Task: estimate the r2SCAN+U result for Sr2Mo3O8 (P63mc).
Answer: formation energy per atom -2.30 eV per atom

Q: What does hybrid DFT (HSE06) give for wurtzite manganese(II) selenide?
A: The calculated band gap is 3.28 eV.
When MnSe (P63mc) is measured, the band gap is 3.5 eV (nanostructure, optical gap).

Q: What does DFT (r2SCAN) give for In2BiSb (I-42d)?
A: The T_vis (daylight, 10 nm thick film) is 37 %, the plasmonic FOM (−Re ε/Im ε) at 633 nm is 0.00, the optical reflectance for 633 nm light is 42 % and the absolute reflectance anisotropy between polarizations at 633 nm is 0 points.

Q: What does a thermal average over PBEsol's bands (fitted to HSE06's, with spin-orbit coupling) give for AlSe (P63/mmc)?
A: The valence-band conductivity effective mass based on HSE06 bands is 0.557 m₀.

Task: estimate the DFT (r2SCAN) result for the (110) surface of CuBe2GaTe4 (I-42m).
Answer: surface formation energy 0.39 J/m^2

Task: estimate the r2SCAN with the gap of HSE06, with independent particles result for Cu2HgO4 (I41/a).
Answer: 248 nm k value of the film 1.50 and real part of the film's complex refractive index at 248 nm 1.73

Q: What does hybrid DFT (HSE06) give for Sc2SeS2 (Immm)?
A: The phonon thermal conductivity along a at 300 K from the BTE with HSE06 force constants is 12.42 W/m·K, the lattice thermal conductivity along the b axis at 300 K from the Boltzmann transport equation with HSE06 is 9.53 W/m·K, the κL,c (300 K, BTE, HSE06) is 6.95 W/m·K, the mean free path above which phonons carry half of the heat at 300 K (Boltzmann transport, HSE06) is 34.3 nm, the HSE06-BTE average κ_lat at 300 K with no isotope scattering is 9.75 W/m·K and the four-phonon scattering rate normalized to the total rate for heat-carrying phonons at 300 K (BTE at the HSE06 level) is 14.3 %.

Q: What does Boltzmann equation in r2SCAN give for Mg5CdO6 (P-3m1) (temperature: 300)?
A: The κl,avg (300 K, phonon BTE, r2SCAN) is 13.54 W/m·K, the lowest principal lattice thermal conductivity at 300 K from the phonon Boltzmann equation with r2SCAN force constants is 6.91 W/m·K, the lattice thermal conductivity anisotropy ratio κ_max/κ_min at 300 K (BTE, r2SCAN) is 2.44, the average relative linewidth ⟨Γ/ω⟩ at 300 K from the r2SCAN phonon Boltzmann equation is 1.25 % and the coherence fraction κC/(κP + κC) at 300 K from r2SCAN BTE calculations is 5.16 %.

Task: estimate the Meep, on r2SCAN with the gap of HSE06 result for AgSnF6 (P-1).
Answer: wire-grid polarizer extinction ratio at 365 nm 0.7 dB and 365 nm transmittance as a wire-grid polarizer 90 %

Q: What does r2SCAN+U give for BaMg2Sb2 (P-3m1)?
A: The calculated smallest direct gap is 1.97 eV.

Task: estimate the B3LYP result for Cu2CdSiTe4 (I-42m).
Answer: calculated smallest direct gap 1.36 eV, calculated band gap with SOC 1.14 eV, mass per unit volume 5.41 g/cc and energy relative to competing phases -10 meV/atom
Experiment gives it a density of 5.86 g/cm³ (stannite, 300 K, X-ray).

Q: What does the Bethe-Salpeter equation (on r2SCAN's bands) give for layered lithium cobaltate?
A: The S1 exciton binding energy (BSE) is 1.429 eV, the singlet–triplet exchange splitting of the lowest exciton is 672.0 meV, the lowest bright exciton oscillator strength for optimally polarised light is 0.8 per nm³, the total oscillator strength of the lowest bright exciton is 0.27 per nm³, the E(first non-dark singlet) − E(S1) is 904 meV and the energy separation from S1 to the first bright excitonic state is 904 meV.

Q: What does DFT (r2SCAN) give for V6Mo5Rh (Immm)?
A: The mass per unit volume is 8.70 g/cc, the energy relative to competing phases is -4 meV/atom, the energy of cohesion is 5.35 eV per atom and the N(EF) is 0.54 per eV per atom.

Q: What does DFT (r2SCAN) give for Nd3TmO6 (R-3)?
A: The formation energy per atom is -3.72 eV per atom.

Q: What does Boltzmann equation in r2SCAN give for Cd2BeTe3 (Cmc21) (temperature: 300)?
A: The κl,avg (300 K, phonon BTE, r2SCAN) is 4.56 W/m·K, the lowest directional κL at 300 K (r2SCAN) is 4.32 W/m·K, the lattice thermal conductivity anisotropy ratio κ_max/κ_min at 300 K (BTE, r2SCAN) is 1.12, the average relative linewidth ⟨Γ/ω⟩ at 300 K from the r2SCAN phonon Boltzmann equation is 1.02 % and the coherence fraction κC/(κP + κC) at 300 K from r2SCAN BTE calculations is 1.51 %.

Q: What does DFT-PBEsol give for a (0001)-oriented surface of ScHfN (P3m1)?
A: The surface formation energy is 1.69 J/m^2.

Task: estimate the hybrid DFT (HSE06) result for Cu3In2GaTe6 (C2).
Answer: total magnetic moment per atom 0.00 μB/atom

Q: What does DFT (r2SCAN) give for FeZrSbO6 (P312)?
A: The mass per unit volume is 5.82 g/cc, the energy relative to competing phases is 54 meV/atom and the energy of cohesion is 5.59 eV per atom.

Task: estimate the DFT (r2SCAN) result for Cd4Ga2O7 (P63/mmc).
Answer: shear modulus G 12 GPa and elastic modulus 35 GPa

Q: What does DFT (r2SCAN) give for LaIrO5 (P-1)?
A: The V/N is 14.7 Å^3/atom.

Q: What does hybrid DFT (HSE06) give for ordered Sr0.5Ca0.5TiO3 (Cmcm)?
A: The calculated band gap is 3.60 eV.

Q: What does hybrid DFT (HSE06) give for lithium orthotitanate (Cmcm)?
A: The calculated band gap is 6.56 eV.

Task: estimate the DFT (r2SCAN) result for SrV2O5 (Pmmn).
Answer: mass per unit volume 4.21 g/cc, energy relative to competing phases 5 meV/atom and energy of cohesion 6.08 eV per atom

Task: estimate the hybrid DFT (HSE06) result for Tm2CO (C2/c) (remark: 4f levels left out).
Answer: calculated smallest direct gap 0.13 eV

Task: estimate the r2SCAN+rVV10 result for TmMoO4F (P21/c).
Answer: mass per unit volume 6.23 g/cc and energy relative to competing phases -2 meV/atom

Task: estimate the Boltzmann equation in r2SCAN result for CsGdBeTe3 (Cmcm) (remark: without scattering by spins).
Answer: lattice thermal conductivity anisotropy ratio κ_max/κ_min at 300 K (BTE, r2SCAN) 3.69, lowest principal lattice thermal conductivity at 300 K from the phonon Boltzmann equation with r2SCAN force constants 0.32 W/m·K and κl,avg (300 K, phonon BTE, r2SCAN) 0.72 W/m·K

Q: What does DFT (r2SCAN) give for Sc2Te (Pnma)?
A: The bulk modulus B is 73 GPa.

Q: What does r2SCAN+U with the gap of HSE06, with independent particles give for In2V2O7 (C2/m)?
A: The 365 nm k value of the film is 1.20 and the real part of the film's complex refractive index at 365 nm is 1.81.

Q: What does r2SCAN+rVV10 give for a (001)-oriented surface of BaHfN2 (P4/nmm)?
A: The surface formation energy is 0.73 J/m^2.

Q: What does r2SCAN+rVV10 give for In8BiAs7 (F-43m)?
A: The shear modulus G is 26 GPa and the elastic modulus is 68 GPa.

Q: What does DFT (r2SCAN) give for CaCu4P2 (P42/mnm)?
A: The ρph(300 K) along the best-conducting direction (r2SCAN, SOC-corrected where applicable) is 10.38 uOhm cm.

Q: What does DFT (r2SCAN) give for Co3Ge (P63/mmc)?
A: The mass per unit volume is 9.19 g/cc, the energy relative to competing phases is 117 meV/atom, the energy of cohesion is 4.43 eV per atom and the N(EF) is 0.82 per eV per atom.